Calculations on 6H-perovskite Ba₃ZnSb₂O₉ with B3LYP yield a theoretical band gap of 4.10 eV.
Calculations on calcite-type FeBO₃ with rev-vdW-DF2 yield a theoretical direct gap E_g^dir of 0.74 eV.
With RPBE, we obtain for K2EuGeSe5 in P21/c (remark: it relaxed far from the starting structure) a unit-cell parameter a of 12.145 Å, a length of lattice vector b of 10.431 Å, a cell parameter along the c axis of 9.248 Å and an angle β between lattice vectors a and c of 90.36 deg.
Calculations on Mn₂SiO₄ olivine with DFT-r2SCAN yield a spin moment of manganese of 4.21 μ_B. Experimentally, Mn2SiO4 (Pnma) has an ordered moment of 4.33 μB (tephroite, single crystal, for Mn, 20 K, M2 site, antiferromagnetic component, in applied magnetic field, polarized neutron diffraction).
With revTPSS, we obtain for the yttrium boride YB₆ in Pm3̄m, no. 221 an E_f of -0.43 eV per atom.
With DFT-PBEsol, we obtain for W10O29 in P2/m an E_f of -2.21 eV per atom. In the lab, it shows a formation enthalpy of -16200 kJ/mol for W20O58, or -2.15 eV/atom (monoclinic).
With SCAN, we obtain for the Sc-Pb compound Sc₅Pb₃ in P6₃/mcm, no. 193 a unit-cell parameter a of 8.464 Å and a cell parameter along the c axis of 6.170 Å. When Sc5Pb3 (P63/mcm) is measured, a = 8.467, c = 6.158 Å (diffraction).
With B3LYP, we obtain for CuB2O4 in I-42d a static dielectric constant ε_0 of 6.1. Experiment gives it a static permittivity of 5.3 (tetragonal, ceramic, 293 K, terahertz time domain spectroscopy).